Calculated properties

With PBEsol, we obtain for CrVO3 (chromium vanadium oxide) (R3c) (remark: doubtful: two programs disagree under PBEsol) a density of states within about 0.2 eV of the Fermi energy of 0.660 states/eV per atom, a spin polarization around the Fermi energy of 95.76 % and a largest single-site spin moment (m_max) of 2.465 μB.
Calculations on rock-salt KF (ε_biax = +0.8% in the (001) plane) with GW (G0W0 from LDA) yield a calculated smallest valence-to-conduction band gap at the same k-point of 10.10 eV. As measured, unstrained KF (Fm-3m) has a band gap of 10.8 eV.